Calculated properties

Formula & Symmetry & Case & Functional & Remark & Ionization potential (IP) [eV] & measured \\
\hline
wurtzite lithium chloride(10-10) surface & - & t_film = 10.2 Å & DFT-r2SCAN & - & 7.84 & - \\
InAlPSb & R3m & (11-20) surface, 10.8 Å film & PW91 & - & 4.92 & - \\
GaAlAsSb & P3m1 & (11-20) surface, 4.2 Å film & DFT (LDA) & - & 5.39 & - \\
Sr3AlN3(0001) surface & P6_3/m, hexagonal & t_film = 8.0 Å & DFT-PBEsol & - & 3.44 & - \\
InAl2Sb3(11-20) surface & P3m1, trigonal & t_film = 4.5 Å & DFT-PBE & - & 5.04 & - \\
HfSn3Se3S5 & - & sheet & DFT-PBE & - & 6.18 & - \\
wurtzite InN & P63mc & (11-20) surface, 5.4 Å film & DFT-r2SCAN & - & 5.31 & - \\
tin(II) sulfide(010) surface & Pnma, orthorhombic & t_film = 8.0 Å & DFT-PBEsol & - & 5.13 & SnS (Pnma): ionisation energy 4.71 eV (single crystal, 300 K, XPS) \\
Sn3SSe2(10-10) surface & P-3m1, trigonal & t_film = 10.8 Å & LAK & - & 4.42 & - \\
low cristobalite (silicon dioxide) & - & (001) surface plane, t_film = 10.7 Å & DFT-PBE & - & 8.14 & SiO2 (amorphous): ionisation energy 9.4 eV \\
alpha-HAlO2(110) surface & - & t_film = 6.9 Å & r2SCAN+rVV10 & - & 6.24 & - \\
WSSe & R3m, rhombohedral & two-dimensional crystal, 3L & HSE06@PBE & doubtful & 5.79 & - \\
skippenite (Bi2Se2Te) & - & two-dimensional crystal, 2L & r2SCAN+D3(BJ) & - & 5.70 & - \\
GaScN2(11-20) surface & R3m, rhombohedral & t_film = 8.3 Å & DFT (LDA) & - & 4.33 & - \\
germanium(IV) sulfide & P4_2/nmc, tetragonal & two-dimensional crystal, 4L & PBE+D3 & - & 5.67 & - \\
ilmenite magnesium metatitanate(11-20) surface & - & t_film = 7.6 Å & DFT-PBE & - & 6.81 & - \\
Mg2ZnO3(10-10) surface & P-3m1, trigonal & t_film = 5.2 Å & HSE06@PBE & - & 6.92 & - \\
BaLa2HfO6 & - & (001) film, about 9 Å thick (on the ordered crystal's own axes), with Bi for the outermost La & DFT-PBE & - & 5.24 & - \\
cubic gallium(III) arsenide(110) surface & - & t_film = 4.1 Å & DFT-PBEsol & - & 5.19 & ionisation energy 5.49 eV ((110) face, photothreshold) \\
β-silicon nitride(0001) surface & - & t_film = 5.8 Å & DFT (LDA) & - & 6.41 & - \\
TiSiC2(11-20) surface & P3m1, trigonal & t_film = 6.5 Å & HSE03 & - & 4.46 & - \\
InGaAlAs3 & - & film with its surfaces parallel to the (100) planes, approximately 8 Å in thickness, {100}-oriented with respect to the parent tetragonal axes & PW91 & - & 5.04 & - \\
SnHfO3 & R-3 & sheet, 1 layer & BLYP & - & 5.34 & - \\
InAl2N3(11-20) surface & P3m1, trigonal & t_film = 9.8 Å & optB86b-vdW & - & 5.41 & - \\
RbKCl2(110) surface & P4/mmm, tetragonal & t_film = 12.5 Å & DFT-PBEsol & - & 6.05 & - \\
chalcopyrite CdSnP2 & I-42d & (110) surface, 4.2 Å film & DFT-PBEsol & - & 5.55 & - \\
zinc blende SiGe(110) surface & F-43m, cubic & hydrogen-terminated film, 9.8 Å thick & WC & - & 4.21 & - \\
AlGa5As6(010) surface & Cm, monoclinic & t_film = 18.3 Å & DFT-r2SCAN & - & 5.27 & - \\
GeSSe & P3m1, trigonal & two-dimensional crystal, 1-layer & PBE+D3 & doubtful & 5.92 & - \\
beta-Sn3N4 & P63/m & (0001) surface, 8.6 Å film & DFT-HSE06 & - & 6.45 & Sn3N4 (Fd-3m): ionisation energy 5.9 eV (film) \\
indium sesquioxide(001) surface & C2/c, monoclinic & t_film = 10.6 Å & DFT-PBEsol & - & 6.33 & In2O3 (Ia-3): ionisation energy 8.15 eV \\
K2NaAlAs2(010) surface & Ibam, orthorhombic & t_film = 7.6 Å & DFT (LDA) & - & 2.18 & - \\